monoclinic C2 Li1 O2 (space group C2/m) | HSE | computed band gap: 3.74 eV
monoclinic indium gallium aluminum arsenide In4Ga2AlAs7 (space group C2), ε_biax = -1.6% in the (001) plane | GGA-PBEsol | computed band gap: 0.20 eV
CaSn2Te3 (space group P-3m1), +1% biaxial strain in the (0001) plane | BEEF-vdW | computed band gap: 0.75 eV
monoclinic zinc cadmium tantalum nitride ZnCdTaN3 (space group Cm) | HSE | computed band gap: 2.66 eV
tetragonal calcium zinc bismuth antimonide CaZnBiSb (space group I4/mmm), biaxially strained by +1% in the (100) plane, cell otherwise fixed | GGA-PBEsol | computed band gap: 0.00 eV
hexagonal Ge3 Ir7 Si1 (space group P-6m2), in the unit cell of Pt7Ge3Si | GGA-PBEsol (remark: doubtful: it relaxed to a cell whose proportions differ from the given one's by over 8%) | computed band gap: 0.00 eV
CaSn2S3 (space group P-3m1) | B3LYP | computed band gap: 1.58 eV
Cu2HgSnS4 (space group I-42m), at 8 GPa | HSE | computed band gap: 0.92 eV; vs experiment: Cu2HgSnS4 (I-42m) at ambient pressure: band gap = 0.83 eV (powder, UV/Vis/NIR diffuse reflectance)
tetragonal Sr-Zn-Ga-Pb compound Sr2Zn3Ga4Pb (space group P-4m2) | AM05 | computed band gap: 0.00 eV
monoclinic yttrium scandium gallium oxide Y3ScGa4O12 (space group Pm) | r2SCANh | computed band gap: 5.72 eV
cubic Lu-Mg-La compound LuMg2La (space group Fm-3m) | HSE | computed band gap: 0.00 eV
cubic Fe-Sn compound Fe3Sn (space group Pm-3n) | optB86b-vdW | computed band gap: 0.00 eV